1. PNbS4 in Cm: PBE+D3(BJ) formation energy per atom -0.61 eV/atom
2. Si in Ia-3: r²SCAN+rVV10 bulk elastic modulus 94 GPa; vs experimental value: bulk modulus = 117 GPa (Si-III (bc8), pressure derivative fixed at 5, compression)
3. L12 Cu₃Pt: GGA-PBEsol density of states within about 0.2 eV of the Fermi energy 0.478 states/eV per atom
4. fluorite-type MgF2 in Fm-3m: PBE0 calculated electronic band gap 9.46 eV; vs experimental value: MgF2 (P42/mnm): optical gap = 11.8 eV (single crystal)
5. vacancy-ordered double perovskite Cs2TeCl6 in Fm-3m, +2% biaxial strain in the (001) plane: GGA-PBEsol volume per atom 32.2 Å³/atom; vs experimental value: unstrained Cs2TeCl6 (Fm-3m): volume = 31.69 Å³/atom (diffraction)
6. MnLaSi₂ in #63, +2.4% (100) biaxial strain: GGA-PBE unit-cell edge length a 4.078 Å, lattice constant b 18.15 Å, unit-cell parameter c 4.123 Å, theoretical density 5.441 g cm⁻³, average nearest-neighbor distance 2.596 Å, shortest Mn–neighbor distance in the first coordination shell 2.405 Å; vs experimental value: MnLaSi2 (Cmcm): a = 4.191, b = 17.68, c = 4.073 Å (293 K, diffraction, on the paper's own axes)
7. GaInS₃ in #8: PET-MAD-S 1.6 (machine-learned potential) (remark: doubtful: it relaxed to a cell whose proportions differ from the given one's by over 8%; without LO-TO splitting) ω_max(Γ) 386 1/cm
8. Ga₃Sc₂YN₆ in #5: PET-OMat-S (machine-learned potential) (remark: without LO-TO splitting) ω_max(Γ) 635 1/cm
9. defect chalcopyrite HgGa2S4 in I-4, +2% uniaxial strain along [001]: GGA-PBE average electron effective mass 0.19 m_0
10. Hg2Mg3S2Se3 in R3m: GGA-PBEsol theoretical density 4.981 g cm⁻³, average nearest-neighbor distance 2.529 Å, unit-cell edge length a 4.186 Å, unit-cell parameter c 51.07 Å, average of the 4 shortest interatomic distances from the Mg site 2.542 Å
11. VSc₇ in #187: PET-OMat-S (machine-learned potential) volume per atom 23.2 Å³/atom
12. ScNO₄ in #141: DFT-LDA formation energy per atom -1.79 eV/atom